Task: estimate the PBEsol result for Fe$_{2}$BiScO$_{6}$ in R3.
Answer: cell volume per atom 11.0 A^3/atom

Task: estimate the PBE result for orthorhombic tridymite (silica) in C222$_{1}$ (biaxially strained by +1.2% in the (001) plane) (remark: without LO-TO splitting).
Answer: top zone-centre optical mode 1221 cm⁻¹
In the lab, unstrained SiO2 (rutile (stishovite), P42/mnm) shows a highest zone-centre phonon of 967 cm⁻¹ (Raman scattering).